When KLiZrF₆ (F4̄3m) is calculated with r2SCAN, of the electrons alone, at long wavelengths, the optical refractive index is 1.430 and the n_max − n_min is 0.000.
We ran r2SCAN, of the electrons alone, at long wavelengths on LiLuZnF₆ (P312) and found that its optical refractive index is 1.510 and its n_max − n_min is 0.006.
We ran r2SCAN, of the electrons alone, at long wavelengths on Cs₂LaYS₄ (R3̄m) and found that its optical refractive index is 2.118 and its n_max − n_min is 0.152.
We ran r2SCAN, of the electrons alone, at long wavelengths on LaZnPO (P4/nmm) and found that its optical refractive index is 2.862 and its n_max − n_min is 0.368.
We ran r2SCAN, of the electrons alone, at long wavelengths on Cs₂Mo₃O₉(TeO₃) (P6₃) and found that its optical refractive index is 2.031 and its n_max − n_min is 0.129. In experiments on it, the size of the birefringence is 0.184 (for light of 546.1 nm).
We ran r2SCAN, of the electrons alone, at long wavelengths on BaAl(BO₃)F₂ (P6̄2c) and found that its optical refractive index is 1.634 and its n_max − n_min is 0.038.
We ran r2SCAN, of the electrons alone, at long wavelengths on NaLuW₂O₈ (I4̄) and found that its optical refractive index is 1.966 and its n_max − n_min is 0.000.
We ran r2SCAN, of the electrons alone, at long wavelengths on PdGeS (R3) and found that its optical refractive index is 4.738 and its n_max − n_min is 0.209.
When PbLuCuSe₂S (Pnma) is calculated with r2SCAN, of the electrons alone, at long wavelengths, the optical refractive index is 3.122 and the n_max − n_min is 0.152.
We ran r2SCAN, of the electrons alone, at long wavelengths on Ca4Ge3Si2O14 (P321) and found that its optical refractive index is 1.756 and its n_max − n_min is 0.003.
When perovskite PrScO₃ is calculated with LDA, of the electrons alone, at long wavelengths, the optical refractive index is 2.237 and the n_max − n_min is 0.058. Measurements on PrScO3 (Pnma) find a refractive index of 2.15 (film, at 400 nm, ellipsometry).
We ran r2SCAN, of the electrons alone, at long wavelengths on NaHF₂ (I4/mcm) and found that its optical refractive index is 1.359 and its n_max − n_min is 0.040. Experimentally, NaHF2 (R-3m) has a refractive index of 1.26 (at 589 nm, middle principal value).